Calculated properties

We ran PBE+D3 on HoO4V in I41/amd and found that its bulk modulus is 139 GPa. Experimentally, it has a bulk modulus of 143 GPa (powder, high-pressure X-ray diffraction in argon). We ran HSEsol on AlCTa2 MAX phase and found that its V/N is 14.0 Å^3/atom. We ran PBE0 on bowieite (Rh2S3) and found that its a is 8.450 angstrom, its lattice parameter b is 5.971 angstrom and its lattice constant c is 6.134 angstrom. When Rh2S3 (Pbcn) is measured, a = 8.462, b = 5.985, c = 6.138 Å (diffraction, on the paper's own axes). We ran r²SCAN on InP2Se6Tl in P-1 and found that its formation enthalpy is -0.38 eV per atom. When LaNi in Cmcm is calculated with r²SCAN, the V/N is 22.8 Å^3/atom. We ran evGW0 on vacancy-ordered double perovskite Cs2I6Te (on the r2SCAN+rVV10 structure) and found that its calculated minimum direct band gap is 2.92 eV. We ran r²SCAN+D3 on C15 TaV2 and found that its bulk modulus is 216 GPa. Measurements on TaV2 (Fd-3m) find a bulk modulus of 194 GPa (C15, 298 K). When B3Ca5FO9 in Cm is calculated with PBE0, the a is 8.134 angstrom, the lattice parameter b is 16.081 angstrom, the lattice constant c is 3.543 angstrom and the lattice angle β is 100.79 degrees. When B3Ca5FO9 (Cm) is measured, a = 8.129, b = 16.051, c = 3.539 Å (diffraction structure determination, on the paper's own axes). We ran r²SCAN0 on zinc-blende CdS in F-43m and found that its effective isotropic shear modulus μ is 18.2 GPa, its isotropic Young's modulus is 49.9 GPa, its Poisson coefficient ν in the isotropic approximation is 0.370, its c11 is 77.2 GPa, its c12 is 57.3 GPa and its c13 is 57.3 GPa. In the lab, CdS (P63mc) shows a Young's modulus of 41 GPa (polycrystal, 298 K). In the lab, CdS (hexagonal, P63mc) shows a shear modulus of 15 GPa (293 K, polycrystal average from single-crystal data) and a Poisson's ratio of 0.38 (polycrystal, 293 K). We ran r²SCAN, Reuss's bound at 300 K on hcp Re in P63/mmc and found that its bulk modulus is 380 GPa. In experiments on it, the bulk modulus is 366.9 GPa (single crystal, 298 K, Reuss value from single-crystal elastic constants). When CaCu5-type LaNi5 in P6/mmm is calculated with rev-vdW-DF2, the μ_spin(Ni) is 0.35 μ_B. When cotunnite-type Br2Pb in Pnma is calculated with vdW-DF2, the V/N is 34.6 Å^3/atom. Experiment gives Br2Pb (Pnma) a volume of 30.34 Å³/atom (diffraction). When half-Heusler PtSbY is calculated with PBEsol, the V/N is 23.2 Å^3/atom. As measured, it has a volume of 23.05 Å³/atom (diffraction). When berndtite (S2Sn) in P-3m1 is calculated with rVV10, the V/N is 23.5 Å^3/atom. We ran BLYP on LaCu2 in P6/mmm and found that its V/N is 22.3 Å^3/atom. As measured, LaCu2 (P6/mmm) has a volume of 20.81 Å³/atom (diffraction). We ran B3LYP on HoPO4 in I41/amd and found that its bulk modulus is 145 GPa. When it is measured, the bulk modulus is 152 GPa (zircon, single crystal, 300 K, high-pressure single-crystal XRD).